{"formula": "BiGeSbO6", "sg": "P-31c", "xc": "DFT (r2SCAN)", "high-frequency relative permittivity": 4.63, "lattice contribution to the static dielectric constant": 19.9, "RI": 2.15, "birefringence magnitude": 0.001, "electronic zero-frequency reflectivity R(0)": 0.134, "αel [Å³ per formula unit]": 15.0}
{"formula": "cubic Sr₂ZnMoO₆", "xc": "hybrid DFT (HSE06)", "high-frequency relative permittivity": 4.44, "RI": 2.11, "birefringence magnitude": 0.000, "electronic zero-frequency reflectivity R(0)": 0.127, "αel [Å³ per formula unit]": 15.9}
{"formula": "rhombohedral Pb₅Zr₃Ti₂O₁₅", "sg": "R3m", "experiment": "PbZr0.6Ti0.4O3 (alloy, R3m): refractive index 2.45 (film, at 800 nm, ellipsometry)", "xc": "hybrid DFT (HSE06)", "high-frequency relative permittivity": 5.52, "RI": 2.35, "birefringence magnitude": 0.084, "electronic zero-frequency reflectivity R(0)": 0.162, "αel [Å³ per formula unit]": 49.6}
{"formula": "tetragonal Li₆MoN₄", "sg": "P4₂/nmc", "xc": "hybrid DFT (HSE06)", "high-frequency relative permittivity": 4.60, "RI": 2.14, "birefringence magnitude": 0.174, "electronic zero-frequency reflectivity R(0)": 0.132, "αel [Å³ per formula unit]": 14.0}